Calculated properties

formula, symmetry, case, measured, functional, result
Nd6IrO12, R-3, (0001) surface, -, r²SCAN, surface energy γ 0.83 J/m²
MoAlSi, "P3212, trigonal", -, -, linear response in r²SCAN, dimensionless e-ph coupling constant 0.40
Co4Ir5, Immm, (103) surface, -, r²SCAN, surface energy γ 2.23 J/m²
CrVO4-type InVO4, -, -, volume = 13.53 Å³/atom (diffraction), r²SCAN+rVV10, mean atomic volume 13.3 Å³ per atom
Sc3PS2, Immm, -, -, r²SCAN, bulk modulus 103 GPa
YCu2Si2, I4/mmm, -, -, r²SCAN+rVV10, photon-energy span of the hyperbolic band 0.00 eV; chroma C* 5; L* value 75; color coordinate a* 5; b* (yellowness/blueness) 0.0; lowest principal plasma energy 5.01 eV
Ti(CO3)2, "P21/c, monoclinic", -, -, HSE06, enthalpy of formation -1.92 eV/atom
Mg3MnTe4, "P-43m, cubic", "temperature: 300, grain: 50", -, r²SCAN, "fractional four-phonon contribution to the inverse lifetime of heat-carrying phonons at 300 K from Boltzmann transport theory at the r2SCAN level 21.3 %; κ-weighted median phonon MFP (r2SCAN, BTE, 300 K) 223.0 nm; r2SCAN lattice thermal conductivity for 50 nm grains normalized to the bulk value at 300 K 29.3 %"
Ca2PtAg, "P21/m, monoclinic", -, -, r²SCAN, phonon-limited resistivity at 300 K along the most conductive direction (r2SCAN) 8.10 uOhm cm
NiHfCl6, "P-31c, trigonal", -, -, r²SCAN+rVV10, shear modulus G 12 GPa; Young's modulus 29 GPa
Al2SbAs, "P-4m2, tetragonal", -, -, HSEsol, computed smallest direct gap 1.28 eV; computed band gap with SOC 1.09 eV; theoretical density 4.08 g/cm3; formation energy ΔEcp relative to the most competing phases 35 meV per atom
Na4Cu3FeO8, "R-3m, rhombohedral", -, -, r²SCAN+U, magnetization M 0.00 μB per atom